First-principles data

| compound | symmetry | system | functional | remark | result | lab value |
|---|---|---|---|---|---|---|
| Au₂NaSb | Fm-3m | - | SevenNet-l3i5 (machine-learned potential) | - | isotropic shear modulus μ (Hill approximation) 3.52 GPa; Young's modulus (Voigt–Reuss–Hill average) 10.37 GPa; C11 62.30 GPa; C12 58.04 GPa; C44 4.94 GPa; polycrystalline Poisson's ratio ν (Hill average) 0.471 | - |
| B2 AgSc | - | - | DFT-r2SCAN | without LO-TO splitting | highest Γ-point phonon frequency 165 cm^-1 | - |
| zinc-blende ZnO | - | (111) in-plane biaxial strain of +1.5% | DFT-PBEsol | - | a 4.585 angstrom; crystallographic density Dx 5.612 g cm⁻³; mean nearest-neighbor separation 1.982 angstrom; shortest O nearest-neighbour distance 1.982 angstrom; distance from O to its farthest first-shell neighbor 1.987 angstrom; strain component in the direction normal to (111) -1.308 % | unstrained ZnO (P63mc): density 5.66 g/cm³ (300 K); unstrained ZnO (zinc blende, F-43m): a = 4.463 Å |
| CsRbO6Br2 | R3m | - | PBEsol+D3(BJ) | doubtful: it includes the strain energy of another functional's geometry | excess enthalpy over a mechanical mixture of R3m RbO₃Br and R3m CsO₃Br 4.223 meV atom⁻¹ | - |
| Sr2PdS3 | Immm | - | DFT-r2SCAN | - | DOS near EF (about ±0.2 eV) 0.286 states/eV per atom | - |
| rhombohedral Bi | - | pressurized to 4 GPa | DFT-r2SCAN | - | V/N 33.0 Å3/atom | Bi (R-3m) at ambient pressure: volume 35.07 Å³/atom (78 K, diffraction) |
| AlB2P2As | I-4m2 | +0.5% uniaxial strain along [001] | DFT (LDA) | - | elastic strain energy 0.254 meV atom⁻¹; uniaxial tensile stress (negative in compression) 1.113 GPa | - |
| antifluorite Li₂Te | - | ε = +2.4% along [111], all other strain components zero | GW (G0W0 from PBE) | - | computed E_gap 3.71 eV | - |
| osbornite (TiN) | - | +2.4% [111] uniaxial strain | RPBE | - | DOS near EF (about ±0.2 eV) 0.413 states/eV per atom; average band velocity magnitude at EF 7.122 10⁵ m/s; Drude plasma energy ħω_p averaged over directions 7.780 eV; ωp (basal plane) 7.886 eV; ωp ∥ c 7.564 eV; (ρλ)_avg over directions 5.991 10⁻¹⁶ Ω m² | unstrained TiN (Fm-3m): plasma energy 7 eV |
| cubic CaF₂ | - | - | DFT-PBEsol | - | C44 33.54 GPa; polycrystalline Poisson's ratio ν (Hill average) 0.293; polycrystalline longitudinal elastic wave velocity vl 6.652 km s⁻¹; vt (polycrystal) 3.602 km s⁻¹; elastic Debye temperature θD 504.9 K | C44 33.9 GPa (293 K), Poisson's ratio 0.29 (fluorite, isotropic polycrystal average), longitudinal speed of sound 6.655 km/s (fluorite, 298 K, Hill average of single-crystal constants, pulse ultrasonic), transverse speed of sound 3.62 km/s (fluorite, isotropic polycrystal average), Debye temperature 474 K (representative value) |
| VMoHfC₂ | R3m | - | DFT-PBEsol | - | V/N 11.8 Å3/atom | - |
| KCuTe | P4/nmm | - | DFT (LDA) | doubtful | average high-frequency dielectric constant 8.443; long-wavelength index of refraction (isotropic average) 2.906 | - |
| zinc-blende ZnS | - | - | PET-OMat-S (machine-learned potential) | - | average lattice thermal conductivity at 300 K 34.23 W m-1 K-1; mean phonon thermal conductivity κph at 300 K, excluding phonon-isotope scattering 37.79 W m-1 K-1 | thermal conductivity 0.26 W/(cm K) (zincblende, 300 K) |
| rock-salt CaSe | - | pressurized to 3 GPa | DFT-PBEsol | - | C44 27.69 GPa; polycrystalline Poisson's ratio ν (Hill average) 0.243; polycrystalline longitudinal elastic wave velocity vl 5.284 km s⁻¹; vt (polycrystal) 3.077 km s⁻¹; elastic Debye temperature θD 352.8 K | - |
| Al₂CuRu | P4/mmm | - | DFT-PBEsol | - | V/N 13.1 Å3/atom | - |
| nickeline (NiAs) | P6₃/mmc | pressurized to 8 GPa | PET-OMAD-S (machine-learned potential) | without LO-TO splitting | highest Γ-point phonon frequency 331 cm^-1 | - |
| NaI | Fm-3m | - | r2SCAN+D4 | - | computed Eg^dir 4.529 eV | band gap 5.8 eV |
| ScInN2 | P-4m2 | - | PBEsol on HSE06 bands + SOC | - | basal-plane μp at 300 K 40.66 cm²/Vs; hole drift mobility μp (∥ c, T = 300 K) 49.86 cm²/Vs; hole mobility at 300 K averaged over directions in the strained plane 40.66 cm²/Vs; μh,⊥ (⊥ to strained plane, T = 300 K) 49.86 cm²/Vs | - |
| AlBN₂ | P-4m2 | - | GW (G0W0 from PBE) | - | computed E_gap 4.58 eV | - |
| WC-type MoP | - | pressurized to 8 GPa | DFT-PBE | - | DOS near EF (about ±0.2 eV) 0.376 states/eV per atom; average band velocity magnitude at EF 6.396 10⁵ m/s; Drude plasma energy ħω_p averaged over directions 5.593 eV; ωp (basal plane) 5.279 eV; ωp ∥ c 6.172 eV; (ρλ)_avg over directions 10.98 10⁻¹⁶ Ω m² | - |
| CsBr₂F | P4/mmm | +3% biaxial strain parallel to (001), zero out-of-plane strain | HSE06@PBE | - | computed E_gap 3.14 eV | - |
| alpha-MoB₂ | P6/mmm | - | rev-vdW-DF2 | - | V/N 8.8 Å3/atom | volume 8.14 Å³/atom (diffraction) |
| KAs₄O₆Br | P6/mmm | - | DFT (LDA) | doubtful | electron band mass 0.94 m_0 | - |
| ordered Ge₀.₂₅Si₀.₇₅ | P-4m2 | +1.5% [110]/[001] shear strain | DFT-HSE06 | - | computed E_gap 0.98 eV | - |